Volume: calculated and measured

KFeCl3 (Pnma): calculated: MACE-MPA-0 (machine-learned potential) 25.13 Å³/atom; r2SCAN+U+rVV10 23.16 Å³/atom; PBEsol 22.3 Å³/atom; r2SCAN+U 23.91 Å³/atom; PBE 24.72 Å³/atom; r2SCAN+rVV10 22.89 Å³/atom; PET-OMat-S (machine-learned potential) 24.39 Å³/atom | expt.: 23.71 Å³/atom (diffraction); 23.70 Å³/atom (diffraction)
U3Fe2Si7 (Cmmm): calculated: PBE 16.22 Å³/atom; r2SCAN 16.44 Å³/atom | expt.: 16.44 Å³/atom (diffraction)
HoGa3 (P63/mmc): calculated: r2SCAN 18.7 Å³/atom | expt.: 18.78 Å³/atom (diffraction)
K4HgAs2 (R-3m): calculated: AM05 37.83 Å³/atom; r2SCAN+rVV10 37.18 Å³/atom; PBEsol 37.3 Å³/atom; PBE 39.28 Å³/atom; HSE06 38.75 Å³/atom; LDA 34.88 Å³/atom; PET-MAD-S 1.6+D3(BJ) (machine-learned potential) 37 Å³/atom; r2SCAN 38.07 Å³/atom | expt.: 37.93 Å³/atom (diffraction)
EuPdGe (P21/c): calculated: r2SCAN 21.94 Å³/atom | expt.: 22.18 Å³/atom (diffraction)
C6H4Br2 (P21/c): calculated: r2SCAN+rVV10 13.24 Å³/atom | expt.: 13.79 Å³/atom (150 K, diffraction)
K5Nb(CN)8 (I-4): calculated: r2SCAN 17.47 Å³/atom | expt.: 17.67 Å³/atom (diffraction)
Rb2Cd(SeO3)2 (R-3m): calculated: r2SCAN 17.14 Å³/atom; PBEsol 17.06 Å³/atom; MACE-MPA-0 (machine-learned potential) 18.16 Å³/atom; PET-MAD-S 1.6 (machine-learned potential) 17.11 Å³/atom; HSE06 17.46 Å³/atom; PBE 18.16 Å³/atom; revTPSS 17.54 Å³/atom; LDA 16.17 Å³/atom | expt.: 17.07 Å³/atom (298 K, diffraction)
PrB2C2 (P4/mbm): calculated: r2SCAN 11.32 Å³/atom; r2SCAN+rVV10 11.25 Å³/atom | expt.: 11.07 Å³/atom (diffraction)
graftonite Fe3(PO4)2: calculated: r2SCAN+U 11.65 Å³/atom | expt.: 11.57 Å³/atom (diffraction)
NaAlF4 (Cmcm): calculated: HSE06 12.01 Å³/atom; PBE 12.46 Å³/atom; PET-MAD-S 1.6 (machine-learned potential) 11.81 Å³/atom; r2SCAN 11.81 Å³/atom; AFQMC on the volume (with the RPA's size correction and r2SCAN+rVV10's curve) 11.94 Å³/atom; PBE0 12.01 Å³/atom; r2SCAN0 11.59 Å³/atom; PBEsol 11.99 Å³/atom | expt.: 11.86 Å³/atom (293 K, diffraction); 11.84 Å³/atom (diffraction)
Na2Tl (C2221): calculated: r2SCAN 29.71 Å³/atom | expt.: 30.14 Å³/atom (diffraction)
blythite (Mn5Si3O12): calculated: LDA 9.83 Å³/atom; revPBE 10.91 Å³/atom; RPBE 11 Å³/atom; HSE06 10.35 Å³/atom; r2SCAN 10.32 Å³/atom; PBE 10.63 Å³/atom; LAK 10.53 Å³/atom; PBE0 10.34 Å³/atom | expt.: 10.40 Å³/atom (diffraction)
Cr5B3 (I4/mcm): calculated: LDA 8.71 Å³/atom; PBE 9.18 Å³/atom; r2SCAN+D3 8.92 Å³/atom; PBEsol 8.925 Å³/atom; PBE0 9.28 Å³/atom; r2SCAN 9.02 Å³/atom; r2SCANh 9.24 Å³/atom; HSEsol 9.06 Å³/atom | expt.: 9.91 Å³/atom (diffraction); 9.18 Å³/atom (diffraction)
C8H6N2O4 (C2221): calculated: r2SCAN+rVV10 9.31 Å³/atom | expt.: 9.83 Å³/atom (294 K, diffraction)
K2NaH2IO6·4H2O (P-1): calculated: r2SCAN 10.25 Å³/atom; r2SCAN+rVV10 9.97 Å³/atom | expt.: 10.39 Å³/atom (diffraction)